| formula | space group | case | theory | volume [Å³ per atom] | experiment |
|---|---|---|---|---|---|
| Ta3Sn | Pm-3n | -1% biaxial strain in the (110) plane | PBEsol | 18.1 | unstrained Ta3Sn (Pm-3n): volume = 18.36 Å³/atom (diffraction) |
| Cd3Hg2ZnTe6 | Cm | (001)-plane biaxial strain: +1.5% | r²SCAN | 34.8 | - |
| LaY2In3Se6 | C2/m | C2/m ordered phase, 56% dissimilar pairs | r²SCAN | 29.9 | - |
| Y4GeBiSe2 | Imma | at 1.5 GPa | PBEsol | 24.9 | - |
| vacancy-ordered double perovskite Rb2SeBr6 | Fm-3m | - | r²SCAN | 33.3 | - |
| Na4Cd4P2BiSb | Pm | - | PBEsol | 24.7 | - |
| Se | P42/mnm | at 4 GPa | r2SCAN+D3(BJ) | 22.5 | Se (P21/c) at ambient pressure: volume = 28.47 Å³/atom (173 K, diffraction) |
| MgCu2I4 | I-42m | - | GFN1-xTB (tight binding) | 33.0 | - |